PBEsol gives GaAs (under an applied pressure of 0.5 GPa) a cell parameter a of 5.648 Å, a density of 5.332 g/cm^3, an average distance from each atom to its closest neighbor of 2.446 Å, a shortest As–neighbor distance in the first coordination shell of 2.446 Å, a d_max from As to its first coordination shell of 2.446 Å and a volume change of -0.677 %. When GaAs (F-43m) at ambient pressure is measured, a = 5.65 Å (300 K). When GaAs (cubic, F-43m) at ambient pressure is measured, the density is 5.3 g/cm³ (single crystal).

PBEsol gives ordered Ge0.5Si0.5O2 (space group #82) a cell parameter a of 4.992 Å, a c-axis lattice parameter of 7.449 Å, a density of 2.947 g/cm^3 and an average distance from each atom to its closest neighbor of 1.649 Å.

PBEsol predicts that CuPt-ordered InGaP2 (space group R3m) has a cell parameter a of 3.999 Å, a c-axis lattice parameter of 19.68 Å, a density of 4.506 g/cm^3 and an average distance from each atom to its closest neighbor of 2.402 Å.

PBEsol predicts that calcite CaCO3 ((0001) biaxial strain, ε = +1.6%) has a cell parameter a of 5.087 Å, a c-axis lattice parameter of 16.48 Å, a density of 2.699 g/cm^3, an average distance from each atom to its closest neighbor of 1.510 Å, a shortest O–neighbor distance in the first coordination shell of 1.296 Å and a d_max from O to its first coordination shell of 1.296 Å. Experimentally, unstrained CaCO3 (R-3c) has a density of 2.7 g/cm³ (298 K). Experimentally, unstrained CaCO3 (calcite, R-3c) has a = 4.99, c = 17.1 Å.

r2SCAN gives A15 V3Ir a cell parameter a of 4.761 Å, a density of 10.62 g/cm^3 and an average distance from each atom to its closest neighbor of 2.451 Å. Experimentally, it has a = 4.785 Å (Cr3Si type).

r2SCAN gives Na2HgO2 (space group #139) a cell parameter a of 3.381 Å, a c-axis lattice parameter of 13.35 Å, a density of 6.060 g/cm^3 and an average distance from each atom to its closest neighbor of 2.119 Å. Experimentally, Na2HgO2 (I4/mmm) has a = 3.413, c = 13.3 Å (diffraction).

PBEsol gives AgCuSn2 (space group #164) a cell parameter a of 4.206 Å, a c-axis lattice parameter of 5.308 Å, a density of 8.351 g/cm^3 and an average distance from each atom to its closest neighbor of 2.669 Å.

r2SCAN gives B2NAs (space group #115) (under an applied pressure of 6 GPa) a cell parameter a of 2.962 Å, a c-axis lattice parameter of 4.245 Å, a density of 4.929 g/cm^3, an average distance from each atom to its closest neighbor of 1.766 Å, a shortest N–neighbor distance in the first coordination shell of 1.701 Å and a d_max from N to its first coordination shell of 1.701 Å.

PBEsol gives fluorite-type CoSi2 (space group Fm-3m) (at 10 GPa) a cell parameter a of 5.231 Å, a density of 5.342 g/cm^3, an average distance from each atom to its closest neighbor of 2.265 Å, a shortest Si–neighbor distance in the first coordination shell of 2.265 Å, a d_max from Si to its first coordination shell of 2.265 Å and a volume change of -4.533 %. Experimentally, CoSi2 (CaF2 structure, Fm-3m) at ambient pressure has a = 5.356 Å (298 K). Experimentally, CoSi2 (Fm-3m) at ambient pressure has a density of 4.9 g/cm³ (300 K).

PBEsol gives LiCu2Ge (space group #225) a cell parameter a of 5.810 Å, a density of 6.999 g/cm^3 and an average distance from each atom to its closest neighbor of 2.516 Å. As measured, it has a = 5.892 Å (diffraction).

PBEsol gives α-Cr a cell parameter a of 2.812 Å, a density of 7.765 g/cm^3, an average distance from each atom to its closest neighbor of 2.435 Å, a shortest Cr–neighbor distance in the first coordination shell of 2.435 Å and a d_max from Cr to its first coordination shell of 2.435 Å. Measurements on it find a = 2.88 Å (bcc, 298 K) and a density of 7.1 g/cm³ (bcc, 293 K).

PBEsol gives α-Ti (space group P63/mmc) a cell parameter a of 2.901 Å, a c-axis lattice parameter of 4.590 Å, a density of 4.752 g/cm^3, an average distance from each atom to its closest neighbor of 2.841 Å and a d_min(Ti–any atom) of 2.841 Å. As measured, it has a = 2.95, c = 4.683 Å (α, hcp, commercially pure) and a density of 4.51 g/cm³ (α, hcp, 293 K).

PBEsol gives NaI (space group Fm-3m) a cell parameter a of 6.408 Å, a density of 3.783 g/cm^3, an average distance from each atom to its closest neighbor of 3.204 Å and an I–neighbour distance averaged over the 6 closest atoms of 3.204 Å. Experiment gives NaI (Fm-3m) a = 6.473 Å (rocksalt, 298 K) and a density of 3.67 g/cm³ (nominal density).

PBEsol gives hexagonal ReB2 (+1% [0001] uniaxial strain) a cell parameter a of 2.887 Å, a c-axis lattice parameter of 7.524 Å, a density of 12.71 g/cm^3, an average distance from each atom to its closest neighbor of 1.958 Å, a shortest B–neighbor distance in the first coordination shell of 1.817 Å and a d_max from B to its first coordination shell of 1.817 Å. In the lab, unstrained ReB2 (P63/mmc) shows a density of 12.7 g/cm³. In the lab, unstrained ReB2 (hexagonal, P63/mmc) shows a = 2.9, c = 7.478 Å (powder).

PBEsol predicts that CdI2-type PdTe2 (under an applied pressure of 2 GPa) has a cell parameter a of 4.014 Å, a c-axis lattice parameter of 4.998 Å, a density of 8.610 g/cm^3, an average distance from each atom to its closest neighbor of 2.685 Å, a shortest Pd–neighbor distance in the first coordination shell of 2.685 Å and a d_max from Pd to its first coordination shell of 2.685 Å. As measured, PdTe2 (Cd(OH)2 (C6) type, P-3m1) at ambient pressure has a density of 8.3 g/cm³ (single crystal, X-ray density). As measured, PdTe2 (P-3m1) at ambient pressure has a = 4.024, c = 5.113 Å (113 K, diffraction).

PBEsol predicts that B1 NaBr (under an applied pressure of 0.5 GPa) has a cell parameter a of 5.873 Å, a density of 3.374 g/cm^3, an average distance from each atom to its closest neighbor of 2.936 Å, a shortest Br–neighbor distance in the first coordination shell of 2.936 Å, a d_max from Br to its first coordination shell of 2.936 Å and a volume change of -2.158 %. When NaBr (Fm-3m) at ambient pressure is measured, the density is 3.213 g/cm³ (273 K). When NaBr (cubic, Fm-3m) at ambient pressure is measured, a = 5.973 Å (298 K, asymmetric X-ray film method).

PBEsol gives Sc2InN3 (space group #139) a cell parameter a of 3.202 Å, a c-axis lattice parameter of 13.68 Å, a density of 5.842 g/cm^3, an average distance from each atom to its closest neighbor of 2.217 Å, a shortest N–neighbor distance in the first coordination shell of 2.194 Å and a d_max from N to its first coordination shell of 2.349 Å.

PBEsol gives hexagonal TiB2 a cell parameter a of 3.019 Å, a c-axis lattice parameter of 3.186 Å, a density of 4.588 g/cm^3, an average distance from each atom to its closest neighbor of 1.949 Å, a shortest Ti–neighbor distance in the first coordination shell of 2.361 Å and a d_max from Ti to its first coordination shell of 2.361 Å. When TiB2 (P6/mmm) is measured, a = 3.028, c = 3.228 Å and the density is 4.52 g/cm³ (AlB2 type, X-ray density).

r2SCAN gives Zr3NbN4 (space group #221) a cell parameter a of 4.543 Å, a density of 7.487 g/cm^3 and an average distance from each atom to its closest neighbor of 2.271 Å.

PBEsol gives MgZnSe2 (space group P3m1) (+1% biaxial strain in the (0001) plane) a cell parameter a of 4.126 Å, a c-axis lattice parameter of 6.659 Å, a density of 4.187 g/cm^3, an average distance from each atom to its closest neighbor of 2.483 Å, a shortest Zn–neighbor distance in the first coordination shell of 2.447 Å and a d_max from Zn to its first coordination shell of 2.498 Å.

PBEsol predicts that Ti2AlC MAX phase (space group #194) (under an applied pressure of 5 GPa) has a cell parameter a of 3.007 Å, a c-axis lattice parameter of 13.47 Å, a density of 4.241 g/cm^3, an average distance from each atom to its closest neighbor of 2.263 Å, a shortest Ti–neighbor distance in the first coordination shell of 2.075 Å and a d_max from Ti to its first coordination shell of 2.075 Å. When Ti2AlC (211 MAX phase, P63/mmc) at ambient pressure is measured, the density is 4.1 g/cm³. When Ti2AlC (MAX phase, P63/mmc) at ambient pressure is measured, a = 3.04, c = 13.6 Å.

PBEsol gives rock-salt CsF a cell parameter a of 5.957 Å, a density of 4.773 g/cm^3, an average distance from each atom to its closest neighbor of 2.979 Å and a F–neighbour distance averaged over the 6 closest atoms of 2.979 Å. Experimentally, it has a = 6 Å (rock-salt) and a density of 4.638 g/cm³ (NaCl structure, 298 K, X-ray density, X-ray diffraction).

PBEsol predicts that ScGaN2 (space group P3m1) (at 10 GPa) has a cell parameter a of 3.316 Å, a c-axis lattice parameter of 5.065 Å, a density of 4.912 g/cm^3, an average distance from each atom to its closest neighbor of 1.950 Å, a shortest Ga–neighbor distance in the first coordination shell of 1.915 Å and a d_max from Ga to its first coordination shell of 1.975 Å.

PBEsol predicts that Mo (space group Im-3m) has a cell parameter a of 3.130 Å, a density of 10.39 g/cm^3, an average distance from each atom to its closest neighbor of 2.711 Å, a shortest Mo–neighbor distance in the first coordination shell of 2.711 Å and a d_max from Mo to its first coordination shell of 2.711 Å. Measurements on Mo (Im-3m) find a = 3.147 Å (powder, 298 K, X-ray diffraction) and a density of 10.2 g/cm³ (cubic).

PBEsol predicts that hexagonal La2O2S (space group P-3m1) has a cell parameter a of 4.016 Å, a c-axis lattice parameter of 6.872 Å, a density of 5.916 g/cm^3, an average distance from each atom to its closest neighbor of 2.520 Å, a shortest La–neighbor distance in the first coordination shell of 2.397 Å and a d_max from La to its first coordination shell of 2.403 Å. In experiments on it, a = 4.04, c = 6.89 Å (Ce2O2S type) and the density is 5.77 g/cm³.

PBEsol predicts that gamma-CuTi-type TiAg ((001) biaxial strain, ε = -1.5%) has a cell parameter a of 2.824 Å, a c-axis lattice parameter of 8.221 Å, a density of 7.887 g/cm^3, an average distance from each atom to its closest neighbor of 2.792 Å, a shortest Ag–neighbor distance in the first coordination shell of 2.824 Å and a d_max from Ag to its first coordination shell of 2.906 Å. Measurements on unstrained TiAg (tP4, P4/nmm) find a = 4.11 Å.

PBEsol gives TiP-type ZrAs (space group #194) ((0001) biaxial strain, ε = +2.4%) a cell parameter a of 3.872 Å, a c-axis lattice parameter of 12.55 Å, a density of 6.771 g/cm^3, an average distance from each atom to its closest neighbor of 2.700 Å, a shortest Zr–neighbor distance in the first coordination shell of 2.667 Å and a d_max from Zr to its first coordination shell of 2.799 Å. In the lab, unstrained ZrAs (P63/mmc) shows a = 3.805 Å (powder X-ray diffraction).

PBEsol gives Sc2AlN3 (space group I4/mmm) a cell parameter a of 3.098 Å, a c-axis lattice parameter of 12.97 Å, a density of 4.238 g/cm^3 and an average distance from each atom to its closest neighbor of 2.092 Å.

PBEsol gives cubic CsK2Sb (under an applied pressure of 6 GPa) a cell parameter a of 7.886 Å, a density of 4.509 g/cm^3, an average distance from each atom to its closest neighbor of 3.415 Å, a shortest K–neighbor distance in the first coordination shell of 3.415 Å, a d_max from K to its first coordination shell of 3.415 Å and a volume change of -21.65 %. When CsK2Sb (DO3 type, cubic, Fm-3m) at ambient pressure is measured, a = 8.61 Å.

PBEsol predicts that MgAg (space group #166) has a cell parameter a of 4.638 Å, a c-axis lattice parameter of 5.688 Å, a density of 6.215 g/cm^3, an average distance from each atom to its closest neighbor of 2.840 Å and a Mg–neighbour distance averaged over the 8 closest atoms of 2.841 Å. Experimentally, MgAg (beta', Pm-3m) has a density of 6.089 g/cm³ (single crystal, 150 K).

PBEsol gives hcp Mg (space group #194) a cell parameter a of 3.178 Å, a c-axis lattice parameter of 5.146 Å, a density of 1.793 g/cm^3, an average distance from each atom to its closest neighbor of 3.160 Å and a Mg–neighbour distance averaged over the 12 closest atoms of 3.169 Å. When it is measured, a = 3.2, c = 5.2 Å and the density is 1.74 g/cm³ (HCP, 298 K).

PBEsol gives ordered Mg0.5Zn0.5O (space group #187) ((0001) biaxial strain, ε = +2%) a cell parameter a of 3.545 Å, a c-axis lattice parameter of 4.209 Å, a density of 4.413 g/cm^3, an average distance from each atom to its closest neighbor of 2.046 Å, a shortest O–neighbor distance in the first coordination shell of 2.046 Å and a d_max from O to its first coordination shell of 2.104 Å.